First-principles data

crystal & space group & theory & volume per atom [Å³ per atom] & experiment \\
\hline
BaCrTeO$_{6}$ & C2 & r2SCAN+U & 14.8 & - \\
LaScGe$_{3}$ & P6$_{3}$/mmc & DFT-r2SCAN & 22.3 & - \\
monoclinic Ba₂TmCl₇ & P2₁/c & r2SCAN+rVV10 & 27.2 & - \\
orthorhombic potassium thiocyanate & - & DFT-HSE06 & 21.9 & volume = 20.93 Å³/atom (diffraction) \\